Calculated properties

## Mn4Se3Te (Amm2)
PBE+D3(BJ) results
length of lattice vector a: 3.624 angstrom
unit cell dimension b: 7.097 angstrom
lattice constant c: 11.75 angstrom
density: 6.420 g cm⁻³
average nearest-neighbor distance: 2.385 angstrom
mean interlayer d-spacing: 5.875 angstrom

## trigonal ordered Hg0.5Zn0.5Se (P3m1, trigonal)
DFT (r2SCAN) results
length of lattice vector a: 4.172 angstrom
lattice constant c: 13.85 angstrom

## rhombohedral In4Te3 (R-3m, rhombohedral), Cl_Te (site 2 of 2), x_Cl = 16.7%
DFT (r2SCAN) results
length of lattice vector a: 4.364 angstrom
lattice constant c: 39.89 angstrom
mean distance between the dopant and its 6 nearest neighbours: 3.252 angstrom
change in cell volume per atom: 2.048 %

## InAl2N3 (P3m1)
DFT (PBE) results
length of lattice vector a: 3.254 angstrom
lattice constant c: 8.083 angstrom
density: 4.721 g cm⁻³
average nearest-neighbor distance: 1.935 angstrom
shortest interatomic contact: 1.870 angstrom

## tetragonal CuSn3O4 (P4mm, tetragonal), Al_Sn (site 1 of 3), x_Al = 16.7%
rev-vdW-DF2 results
length of lattice vector a: 3.866 angstrom
lattice constant c: 8.678 angstrom
mean distance between the dopant and its 4 nearest neighbours: 1.851 angstrom
change in cell volume per atom: -3.225 %

## BaCd2P2 (P-3m1), Ge substituting for P, 1 in 12
DFT (PBEsol) results
length of lattice vector a: 4.385 angstrom
lattice constant c: 7.500 angstrom
mean distance between the dopant and its 4 nearest neighbours: 2.691 angstrom
change in cell volume per atom: 0.651 %

## monoclinic TiNbMoSi6 (P2, monoclinic)
DFT (PBEsol) results
length of lattice vector a: 4.692 angstrom
unit cell dimension b: 6.493 angstrom
lattice constant c: 4.697 angstrom

## tetragonal Ta2NbC2Si (I4mm, tetragonal), Hf_Nb, 1 out of 5
DFT (PBE) results
length of lattice vector a: 3.100 angstrom
lattice constant c: 17.77 angstrom
mean distance between the dopant and its 5 nearest neighbours: 2.228 angstrom
change in cell volume per atom: 0.634 %

## C15 NaAu2, Cd_Na, 1 out of 8
DFT (PBE) results
length of lattice vector a: 7.925 angstrom
mean distance between the dopant and its 16 nearest neighbours: 3.315 angstrom
change in cell volume per atom: -0.591 %

## rhombohedral ordered Al0.5Ga0.5N (R-3m, rhombohedral)
DFT (PBE) results
length of lattice vector a: 2.951 angstrom
lattice constant c: 14.46 angstrom

## cubic Ta6GaPb (Pm-3, cubic)
DFT (PBE) results
length of lattice vector a: 5.291 angstrom

## CdTe
DFT (r2SCAN) results
length of lattice vector a: 6.558 angstrom
experiment: a = 6.482 Å (zinc blende)

## orthorhombic Si3C (Imm2, orthorhombic), B_Si (site 3 of 3), 1 out of 24
DFT (PBEsol) results
length of lattice vector a: 3.288 angstrom
unit cell dimension b: 11.48 angstrom
lattice constant c: 6.066 angstrom
mean distance between the dopant and its 2 nearest neighbours: 1.779 angstrom
change in cell volume per atom: -2.756 %

## Sb2SeTe2 (R3m)
PBE+D3(BJ) results
length of lattice vector a: 4.193 angstrom
lattice constant c: 29.09 angstrom
density: 6.496 g cm⁻³
average nearest-neighbor distance: 2.953 angstrom
mean interlayer d-spacing: 9.697 angstrom

## tetragonal Mo3B2 (P4/mbm, tetragonal)
DFT (r2SCAN) results
length of lattice vector a: 6.006 angstrom
lattice constant c: 3.150 angstrom
experiment: a = 6, c = 3.1 Å (tetragonal)

## Ti3Co3GeSi2 (P-62m), Sb substituting for Si, 16.7% Sb
DFT (r2SCAN) results
length of lattice vector a: 6.068 angstrom
lattice constant c: 3.771 angstrom
mean distance between the dopant and its 9 nearest neighbours: 2.650 angstrom
change in cell volume per atom: 2.703 %

## Si5C2Ge3 (Cm), In substituting for Si (site 2 of 5), 1 in 15
DFT (PBE) results
length of lattice vector a: 6.263 angstrom
unit cell dimension b: 3.618 angstrom
lattice constant c: 15.44 angstrom
mean distance between the dopant and its 4 nearest neighbours: 2.495 angstrom
change in cell volume per atom: 1.324 %

## NbMoSe4, free-standing 2D crystal
DFT (r2SCAN) results
length of lattice vector a: 3.413 angstrom
unit cell dimension b: 5.909 angstrom
average nearest-neighbor distance: 2.554 angstrom
thickness between the outermost atoms: 3.341 angstrom
average distance from Mo to its 6 nearest neighbors: 2.552 angstrom

## monoclinic Ga3AlN3P (Cm, monoclinic), Zn_Ga (site 3 of 3), x_Zn = 16.7%
DFT (r2SCAN) results
length of lattice vector a: 12.52 angstrom
unit cell dimension b: 3.187 angstrom
lattice constant c: 5.854 angstrom
mean distance between the dopant and its 4 nearest neighbours: 2.116 angstrom
change in cell volume per atom: -1.567 %

## antifluorite Li2O
DFT (PBEsol) results
length of lattice vector a: 4.586 angstrom
density: 2.058 g cm⁻³
average nearest-neighbor distance: 1.986 angstrom
average distance from Li to its 4 nearest neighbors: 1.986 angstrom
experiment: a = 4.62 Å (fluorite, X-ray diffraction), density = 2.01 g/cm³ (fluorite, X-ray)

## orthorhombic MgCuP (Pnma, orthorhombic), Pb_Cu, 1 out of 8
DFT (r2SCAN) results
length of lattice vector a: 6.755 angstrom
unit cell dimension b: 3.867 angstrom
lattice constant c: 7.445 angstrom
mean distance between the dopant and its 4 nearest neighbours: 2.716 angstrom
change in cell volume per atom: 10.18 %

## triclinic ordered Bi2S1.5Te1.5 (P-1, triclinic)
PBE+D3(BJ) results
length of lattice vector a: 4.200 angstrom
unit cell dimension b: 7.278 angstrom
lattice constant c: 10.00 angstrom

## InN, As_N, 1 out of 18
DFT (r2SCAN) results
length of lattice vector a: 3.587 angstrom
lattice constant c: 5.809 angstrom
mean distance between the dopant and its 4 nearest neighbours: 2.500 angstrom
change in cell volume per atom: 3.501 %

## SrCd2PAs (P4mm), Ga substituting for Cd, 1 in 12
DFT (r2SCAN) results
length of lattice vector a: 4.437 angstrom
lattice constant c: 7.064 angstrom
mean distance between the dopant and its 8 nearest neighbours: 2.894 angstrom
change in cell volume per atom: -0.603 %